Calculated properties

[PBE] AsMnNa (#129): cell parameter a = 4.109 Å, lattice parameter c = 7.101 Å; vs measured: a = 4.199 Å (powder, 14 K, neutron diffraction)
[PBE] Na2NbO6Ta (#5), Hg_Na center (site 2 of 2), 25% Hg: cell parameter a = 5.259 Å, b-axis length = 9.732 Å, lattice parameter c = 5.814 Å, average nearest-neighbor distance at the 7-coordinate dopant site = 2.732 Å, ΔV/V (per-atom volumes) = 5.470 %
[PBEsol] ordered Zr0.5Ti0.5N (#166): cell parameter a = 3.105 Å, lattice parameter c = 15.16 Å
[PBEsol] HfGeO4 (hafnium germanate) (#88), N_O center, 1 in 16: cell parameter a = 4.868 Å, lattice parameter c = 10.51 Å, mean distance between the dopant and the closest atom = 1.825 Å, ΔV/V (per-atom volumes) = 0.836 %
[PBEsol] Na3PaF8 (sodium octafluoroprotactinate(V)) (#139): cell parameter a = 5.453 Å, lattice parameter c = 10.87 Å; vs measured: a = 5.487, c = 10.89 Å (tetragonal)
[r2SCAN] AlInN4Sc2 (#119): cell parameter a = 4.499 Å, lattice parameter c = 8.776 Å
[r2SCAN] BaSrTi2O6 (BST50) (#38): cell parameter a = 3.945 Å, b-axis length = 7.901 Å, lattice parameter c = 7.988 Å
[PBE] hexagonal close-packed lithium metal: cell parameter a = 3.042 Å, calculated density = 0.573 g/cc, average nearest-neighbor distance ⟨dNN⟩ = 3.042 Å, average distance between Li and its 12 nearest neighbours = 3.053 Å; vs measured: a = 3.111 Å (β (A3, hcp), below 78 K), density = 0.544 g/cm³ (hcp, 78 K, X-ray diffraction)
[PBEsol] half-Heusler LuNiSb (#216): cell parameter a = 6.184 Å; vs measured: a = 6.219 Å (diffraction)
[PBE+D3(BJ)] As2Se3 (P21/c): cell parameter a = 4.056 Å, b-axis length = 9.677 Å, lattice parameter c = 12.81 Å, calculated density = 5.368 g/cc, average nearest-neighbor distance ⟨dNN⟩ = 2.441 Å, cell angle beta (conventional cell) = 107.9 degrees; vs measured: a = 4.3, b = 9.94, c = 12.906 Å (X-ray diffraction, on the paper's own axes), density = 4.85 g/cm³ (monoclinic, single crystal, 293 K)
[PBE+D3(BJ)] In2PBr (Pmn21), Te substituting for Br, 1 in 8: cell parameter a = 3.879 Å, b-axis length = 11.57 Å, lattice parameter c = 5.339 Å, average nearest-neighbor distance at the 2-coordinate dopant site = 2.788 Å, ΔV/V (per-atom volumes) = 1.264 %
[PBE] CuO (copper(II) oxide) (#131), N_O center, 6.25% N: cell parameter a = 2.949 Å, lattice parameter c = 5.151 Å, average nearest-neighbor distance at the 4-coordinate dopant site = 1.917 Å, ΔV/V (per-atom volumes) = -0.414 %
[LDA] Nb (niobium metal): cell parameter a = 3.239 Å, calculated density = 9.079 g/cc, average nearest-neighbor distance ⟨dNN⟩ = 2.805 Å, separation of the closest pair of atoms = 2.805 Å; vs measured: a = 3.3 Å (293 K, X-ray diffraction), density = 8.55 g/cm³ (annealed sheet)
[PBEsol] ordered PbSe0.2Te0.8 (#166), Al_Pb center (site 1 of 3), 6.67% Al: cell parameter a = 4.477 Å, lattice parameter c = 54.65 Å, average nearest-neighbor distance at the 6-coordinate dopant site = 2.918 Å, ΔV/V (per-atom volumes) = -1.948 %
[PBEsol] AlGa2InP4 (#115), N_P center (next to 2 Al and 2 Ga), 1 in 16: cell parameter a = 3.885 Å, lattice parameter c = 10.95 Å, average nearest-neighbor distance at the 4-coordinate dopant site = 2.030 Å, ΔV/V (per-atom volumes) = -3.672 %
[PBE] CrF3 (chromium trifluoride) (#167), O_F center, 1 in 24: cell parameter a = 5.033 Å, lattice parameter c = 13.31 Å, average nearest-neighbor distance at the 2-coordinate dopant site = 1.785 Å, ΔV/V (per-atom volumes) = -0.964 %
[r2SCAN] SnGe3 (P3m1), P substituting for Sn (next to 1 Ge and 3 Sn), 16.7% P: cell parameter a = 4.158 Å, lattice parameter c = 20.29 Å, average nearest-neighbor distance at the 4-coordinate dopant site = 2.521 Å, ΔV/V (per-atom volumes) = -2.050 %
[LDA] P2S3Y4 (#187), F_S center, 1 in 9: cell parameter a = 7.948 Å, lattice parameter c = 3.737 Å, average nearest-neighbor distance at the 4-coordinate dopant site = 2.400 Å, ΔV/V (per-atom volumes) = -3.616 %
[PBE] Co2Ir (#71), under +4.5% of biaxial strain in the (010) plane: cell parameter a = 2.745 Å, b-axis length = 3.423 Å, lattice parameter c = 7.997 Å
[PBE+D3(BJ)] S2Se2SnTa (#10): cell parameter a = 5.787 Å, b-axis length = 3.550 Å, lattice parameter c = 6.665 Å, calculated density = 6.328 g/cc, average nearest-neighbor distance ⟨dNN⟩ = 2.553 Å, cell angle beta (conventional cell) = 90.85 degrees
[PBEsol] cubic rubidium sulphide, I_S center, 6.25% I: cell parameter a = 7.741 Å, average nearest-neighbor distance at the 8-coordinate dopant site = 3.646 Å, ΔV/V (per-atom volumes) = 2.989 %
[PBEsol] SnSi2Ge3 (Cm): cell parameter a = 13.38 Å, b-axis length = 4.048 Å, lattice parameter c = 11.47 Å
[PBEsol] ordered Ge1.5Si1.5N4 (#9): cell parameter a = 8.011 Å, b-axis length = 13.78 Å, lattice parameter c = 5.796 Å, cell angle beta (conventional cell) = 90.84 degrees
[PBE] Sn2GeSeTe2 (Cm): cell parameter a = 23.24 Å, b-axis length = 4.331 Å, lattice parameter c = 7.484 Å, cell angle beta (conventional cell) = 108.6 degrees
[PBE] Pt5ZnP (P4/mmm): cell parameter a = 3.920 Å, lattice parameter c = 6.990 Å
[r²SCAN+D3(BJ)] monoclinic germanium phosphide: cell parameter a = 15.38 Å, b-axis length = 3.631 Å, lattice parameter c = 9.243 Å, calculated density = 4.094 g/cc, average nearest-neighbor distance ⟨dNN⟩ = 2.338 Å, cell angle beta (conventional cell) = 102.4 degrees; vs measured: a = 15.14, b = 3.638, c = 9.19 Å (on the paper's own axes); GeP (tetragonal high-pressure phase (distorted NaCl), quenched, I4mm): density = 4.9 g/cm³ (X-ray density)
[r2SCAN] HfZrCN (P3m1), Mo substituting for Hf, 1 in 9: cell parameter a = 3.193 Å, lattice parameter c = 5.517 Å, average nearest-neighbor distance at the 6-coordinate dopant site = 2.255 Å, ΔV/V (per-atom volumes) = -0.988 %
[r2SCAN] TiTaSi4 (C2/m): cell parameter a = 15.53 Å, b-axis length = 3.532 Å, lattice parameter c = 7.162 Å, calculated density = 6.497 g/cc, average nearest-neighbor distance ⟨dNN⟩ = 2.492 Å, cell angle beta (conventional cell) = 117.4 degrees
[PBEsol] ordered Ge0.5Si2.5N4 (#6), B_Si center (site 1 of 5), 1 in 10: cell parameter a = 7.626 Å, b-axis length = 2.922 Å, lattice parameter c = 7.661 Å, average nearest-neighbor distance at the 4-coordinate dopant site = 1.604 Å, ΔV/V (per-atom volumes) = -2.525 %
[LDA] Al2GaP3 (#156), Cd_Ga center, 1 in 4: cell parameter a = 3.841 Å, lattice parameter c = 9.492 Å, average nearest-neighbor distance at the 4-coordinate dopant site = 2.476 Å, ΔV/V (per-atom volumes) = 1.491 %
[PBEsol] NiSi2Ti (#123), substitutional vanadium impurity at the Ti site, 1 in 8: cell parameter a = 3.768 Å, lattice parameter c = 3.475 Å, average nearest-neighbor distance at the 12-coordinate dopant site = 2.573 Å, ΔV/V (per-atom volumes) = -0.799 %
[r2SCAN] ordered Si0.875Ge0.125 (#8), Al_Si center (site 5 of 7), 3.57% Al: cell parameter a = 14.43 Å, b-axis length = 3.864 Å, lattice parameter c = 6.650 Å, average nearest-neighbor distance at the 4-coordinate dopant site = 2.424 Å, ΔV/V (per-atom volumes) = 0.819 %